Compound	Space group	System	expt.	Method	Remark	Result
Sr2MgUO6	P21/c	-	-	r2SCAN meta-GGA	-	volumetric mass density 6.42 g cm⁻³; E_compound − E_competing phases 9 meV/atom; cohesive energy per atom 6.09 eV per atom
ZrO2	Pca21	temperature: 300	-	DFT (PBEsol)	-	lattice thermal conductivity along the most conductive direction at 300 K from the Boltzmann transport equation with PBEsol 10.41 W/m-K; smallest eigenvalue of the κ_lat tensor at T = 300 K (PBEsol) 8.00 W/m-K; ratio of highest to lowest directional lattice thermal conductivity at 300 K from the Boltzmann transport equation with PBEsol 1.30; PBEsol-BTE mean phonon thermal conductivity at 300 K neglecting phonon-isotope scattering 9.29 W/m-K; average phonon linewidth-to-frequency ratio at 300 K from the Boltzmann transport equation with PBEsol 1.8 %; mean free path at which the normalised cumulative κ_ph reaches 0.5 at 300 K in PBEsol BTE calculations 36.2 nm
RbSb	P212121	-	-	r2SCAN+rVV10	-	CBM effective mass 0.47 m_e
KSr2SbTe4	C2/m	-	-	r2SCAN+rVV10	-	net spin moment 0.00 μB/atom
orthorhombic NaMgBi	Pnma	-	-	HSE06+D3	-	mean atomic volume 25.8 Å^3/atom
tetragonal CuAl₄As₃Se₂	I4̄m2	-	-	r2SCAN meta-GGA	-	mean atomic volume 22.4 Å^3/atom
MgPdGa	Pnma	-	-	r2SCAN meta-GGA	-	width of the hyperbolic energy window 0.00 eV; C* 16; perceptual lightness L* 85; a* (redness/greenness) -3; CIELAB b* 16; smallest eigenvalue of the plasma frequency tensor 4.28 eV
monoclinic LuTiO₃Cl	C2/m	-	-	optB86b-vdW	-	net spin moment 0.00 μB/atom
tetragonal barium hydride chloride (BaHCl)	P4/nmm	-	-	r2SCAN+rVV10	-	highest zone-centre vibrational wavenumber excluding the longitudinal-optical (LO) shift 910 cm⁻¹; Raman shift of the strongest line from 120 to 400 cm⁻¹ 161 cm⁻¹; Raman scattering efficiency of the strongest peak in the 120–400 cm⁻¹ range 45.1 10⁻⁹ per cm and steradian; Raman efficiency summed over all non-longitudinal modes between 120 and 400 cm⁻¹ 73.7 10⁻⁹ per cm and steradian; area of the most intense Raman band in the 120–400 cm⁻¹ range as a percentage of the full-spectrum area 10 %
tetragonal Hg₂GeTe₄	I4̄	-	-	r2SCAN meta-GGA	-	mean atomic volume 33.6 Å^3/atom
cubic LiNi₂Al	Fm3̄m	-	-	r2SCAN meta-GGA	-	electrical resistivity due to phonon scattering at 300 K in the direction of highest conductivity, calculated with r²SCAN 6.37 μΩ·cm; resistivity anisotropy ρ_max/ρ_min (r2SCAN) 1; ρ_ph(77 K) from Ziman's formula with r2SCAN 0.81 μΩ·cm; temperature coefficient of the phonon-limited resistivity at 300 K in r2SCAN 0.39 % per K; Drude mean free time of electrons at 300 K from the r2SCAN functional 20.5 fs; r2SCAN plasma frequency 6.12 eV
LuHf2Ru3Si3	Amm2	wavelength: 633, thickness: 10	-	r2SCAN+rVV10, for the best-conducting or the mean polarisation	above a zero of ε1 at 1.79 eV that is too damped to count	first plasmon energy E_p (best-conducting or mean polarisation) 19.62 eV
monoclinic Ga₃PTe₃	Pc	-	-	HSE06 hybrid DFT	-	computed smallest direct gap 0.66 eV
tetragonal RbICl	I4/mmm	gap: HSE06, wavelength: 589, thickness: 500	-	an independent-particle absorption spectrum (r2SCAN+rVV10, shifted to HSE06's gap)	-	computed blueshift of the optical absorption onset from the electronic band gap 0.67 eV; difference in optical absorption threshold between polarizations 0.63 eV
NbBi4	P4/mcc	-	-	DFT (PBE)	-	volumetric mass density 9.85 g cm⁻³; E_compound − E_competing phases -17 meV/atom; cohesive energy per atom 3.44 eV per atom; DOS at E_F 0.45 per eV per atom
tetragonal Li₂CuNbSe₄	P4̄2m	-	-	r2SCAN meta-GGA	-	mean atomic volume 27.6 Å^3/atom
orthorhombic SrAu₄	Cmmm	-	-	r2SCAN+rVV10	-	mean atomic volume 22.8 Å^3/atom
monoclinic ScNbNi₂P₂	P2₁/m	-	-	r2SCAN meta-GGA	-	net spin moment 0.00 μB/atom
shandite-type Ni3Sn2S2	R-3m	-	volume 16.25 Å³/atom (diffraction)	r2SCAN+rVV10	-	mean atomic volume 16.0 Å^3/atom
tetragonal Ba₂NbO₂F₃	I4̄m2	wavelength: 633, thickness: 10	-	r2SCAN+rVV10, from the optical spectrum	-	Drude plasma frequency 2.20 eV
tetragonal TaHgPbBi	P4/nmm	-	-	r2SCAN meta-GGA	-	heat of formation 0.07 eV per atom
orthorhombic In₂TiOF₄	Pnma	-	-	r2SCAN+rVV10 with independent particles and HSE06's gap, at long wavelengths	-	independent-particle birefringence Δn in the long-wavelength limit 0.258; static refractive index in the independent-particle approximation 2.17
orthorhombic ScAlSn	Cmcm	-	-	r2SCAN meta-GGA	-	mean atomic volume 20.8 Å^3/atom
alpha-gallium(III) fluoride	-	-	volume 11.77 Å³/atom (293 K, diffraction)	r2SCAN meta-GGA	-	mean atomic volume 11.6 Å^3/atom
cubic ThRuBi	F4̄3m	-	-	DFT (PBE)	-	computed E_gap 0.00 eV
rhombohedral PbBi₂S₄	R3̄m	-	-	r2SCAN meta-GGA	-	heat of formation -0.48 eV per atom
trigonal NaGaTi₂O₂	P3̄m1	-	-	r2SCAN meta-GGA	-	volumetric mass density 4.91 g cm⁻³; cohesive energy per atom 5.07 eV per atom; DOS at E_F 0.363 per eV per atom
tetragonal ScCoAl₅	P4/mmm	-	-	DFT (PBE)	-	net spin moment 0.00 μB/atom
orthorhombic Ba₄Hg	Immm	-	-	r2SCAN+rVV10	-	net spin moment 0.00 μB/atom
trigonal Ag₂ZnTeI₂	P3m1	-	-	r2SCAN meta-GGA	-	volumetric mass density 5.60 g cm⁻³; E_compound − E_competing phases 29 meV/atom; cohesive energy per atom 2.38 eV per atom
tetragonal SrTa₂Cl₁₂	I4̄2d	-	-	HSE06 hybrid DFT	-	computed smallest direct gap 4.03 eV; computed electronic band gap E_g with SOC included 3.96 eV
cubic LaDyAl₄	F4̄3m	-	-	r2SCAN meta-GGA	4f levels left out	computed E_gap 0.00 eV